DFT results

Task: estimate the BLYP result for cubic Mg<sub>2</sub>Si (remark: without LO-TO splitting).
Answer: highest-frequency Γ mode without LO–TO splitting 250 cm⁻¹
As measured, it has a highest zone-centre phonon of 266.9 cm⁻¹ (300 K, infrared-active TO mode).

Task: estimate the revTPSS result for diopside (CaMgSi<sub>2</sub>O<sub>6</sub>).
Answer: a 9.798 Å, lattice parameter b 8.931 Å, lattice constant c 5.273 Å and lattice parameter β 105.90 deg
Measurements on CaMgSi2O6 (C2/c) find a = 9.743, b = 8.923, c = 5.251 Å (on the paper's own axes).

Task: estimate the revPBE result for 3R-CuGaO<sub>2</sub>.
Answer: atomic volume 11.6 Å^3/atom
In the lab, CuGaO2 (R-3m) shows a volume of 11.32 Å³/atom (diffraction).

Q: What does revPBE give for tetragonal CdP<sub>2</sub>?
A: The formation energy per atom is -0.16 eV per atom.